Computed values

With HSE, we obtain for SrCaMg4O6 [C2/m] a calculated energy band gap of 4.98 eV. With r²SCAN, we obtain for CaRu2BPb2 [No. 123] an enthalpy of formation of -0.14 eV atom⁻¹. With DD-RSH-CAM, we obtain for potassium tetratitanate (K2Ti4O9) [No. 12] (-1.2% uniaxial strain along [010]) a calculated energy band gap of 6.67 eV. In the lab, unstrained K2Ti4O9 (C2/m) shows a band gap of 3.54 eV (optical absorption edge). Calculations on MnFe4Pt3 [No. 6] with r²SCAN yield a magnetic moment per atom of 0.00 μB per atom. With HSE, we obtain for K2ScTlCl6 [No. 146] (R3 order with 80% unlike pairs) a calculated density of 2.791 g/cm^3, a mean nearest-neighbor separation of 2.695 Å, a lattice parameter along the a axis of 7.590 Å and a lattice parameter c of 38.66 Å. With PET-OMAD-S (machine-learned potential), we obtain for TeSe [No. 1] a cell volume per atom of 27.5 Å^3/atom. With HSE, we obtain for NbRuGe [P-6m2] a cell volume per atom of 15.1 Å^3/atom. With SevenNet-0 (machine-learned potential), we obtain for TlBi2 [P6/mmm] a K0 of 34 GPa. With PET-OMAD-S (machine-learned potential), we obtain for ordered Cd0.6Zn0.4Se [No. 119] an enthalpy of formation of -0.60 eV atom⁻¹. With r²SCAN, we obtain for ordered Hg0.4Zn0.6Te [No. 119] a lattice parameter along the a axis of 4.437 Å, a lattice parameter c of 31.73 Å, a calculated density of 6.570 g/cm^3, a mean nearest-neighbor separation of 2.710 Å, a distance from tellurium to the closest atom in its first coordination shell of 2.659 Å and a longest center-to-vertex distance in the Te coordination polyhedron of 2.826 Å. With r²SCAN, we obtain for Cs2NaNF6 [Fm-3m] (at 3 GPa) an effective mass of electrons of 1.60 m₀. Calculations on TaMoMn [Imma] with r²SCAN (remark: doubtful: it includes the strain energy of another functional's geometry) yield an enthalpy of formation of 0.03 eV atom⁻¹. With GGA-PBEsol, we obtain for VNbCN [No. 12] (at 9 GPa) an average DOS within approximately ±0.2 eV of the Fermi level of 0.389 states/eV per atom. With PET-OMAD-S (machine-learned potential), we obtain for TaNbZr2Se6Te2 [P3m1] (remark: doubtful: it includes the strain energy of another functional's geometry) an enthalpy of formation of -0.96 eV atom⁻¹. Calculations on Gd2NiAl4Si2 [No. 139] with PBEsol+SOC yield an average DOS within approximately ±0.2 eV of the Fermi level of 0.410 states/eV per atom, a maximum local spin moment of 6.754 μ_B and a maximum magnitude of the site-projected orbital moment of 0.062 μ_B. With HSE, we obtain for Ta3O8 [No. 51] (-1.5% uniaxial strain along [010]) a cell volume per atom of 13.3 Å^3/atom. When unstrained Ta3O8 (Pmma) is measured, the volume is 13.02 Å³/atom (diffraction). With LAK, we obtain for Hf2NbSb [No. 40] an average DOS within approximately ±0.2 eV of the Fermi level of 1.028 states/eV per atom. With r²SCAN, we obtain for NbPtAg3Pd [No. 12] a calculated density of 12.08 g/cm^3, a mean nearest-neighbor separation of 2.746 Å, a lattice parameter along the a axis of 7.995 Å, a lattice parameter b of 7.596 Å, a lattice parameter c of 6.785 Å and a β (conventional cell) of 106.6 °. Calculations on Sr4Pd8Bi3Sb [No. 42] with PET-OMAD-S (machine-learned potential) yield a cell volume per atom of 23.6 Å^3/atom. With GGA-PBEsol, we obtain for ordered Sn0.75Si0.25O2 [No. 21] a cell volume per atom of 12.3 Å^3/atom. Calculations on AlB3N4 [Imm2] with r2SCAN+D3(BJ) yield a lattice parameter along the a axis of 2.631 Å, a lattice parameter b of 13.36 Å, a lattice parameter c of 4.689 Å, a calculated density of 2.326 g/cm^3 and a mean nearest-neighbor separation of 1.495 Å. With BKS (force field), we obtain for silica (SiO2) [No. 19] (+1% biaxial strain in the (010) plane) a cell volume per atom of 13.4 Å^3/atom. As measured, unstrained SiO2 (P3221) has a volume of 12.58 Å³/atom (298 K, diffraction). With r²SCAN, we obtain for SnCd4S2Te3 [I4mm] a cell volume per atom of 26.2 Å^3/atom. Calculations on Zn6InO8 [No. 225] with MACE-MPA-0 (machine-learned potential) yield a K0 of 101 GPa. With MACE-MPA-0 (machine-learned potential), we obtain for Mg2ZrPbO6 [No. 146] (on the lattice of Mg2ZrSnO6) a K0 of 164 GPa. With HSE, we obtain for Hf3CrSe8 [P-3m1] a calculated energy band gap of 0.00 eV. Calculations on SrTaH7 [No. 11] with HSEsol yield a calculated lowest direct band-gap energy E_dir of 2.507 eV. With r2SCAN+rVV10, we obtain for MnAl6 [Cmcm] (-0.8% uniaxial strain along [010]) a cell volume per atom of 14.8 Å^3/atom. Calculations on La4SnPbO10 [No. 10] (+3% uniaxial strain along [010]) with r²SCAN yield an effective mass of electrons of 0.45 m₀. With GGA-PBEsol, we obtain for Pb4SnS4Te [I4mm] (-0.5% uniaxial strain along [100]) a calculated energy band gap of 0.31 eV. Calculations on Nb2Se [No. 129] (+2% biaxial strain in the (001) plane, other dimensions held) with r2SCAN+rVV10 yield an average DOS within approximately ±0.2 eV of the Fermi level of 0.576 states/eV per atom. Calculations on Co4Ga [I4/m] (no spin) with HSE yield an average DOS within approximately ±0.4 eV of the Fermi level of 0.547 states/eV per atom.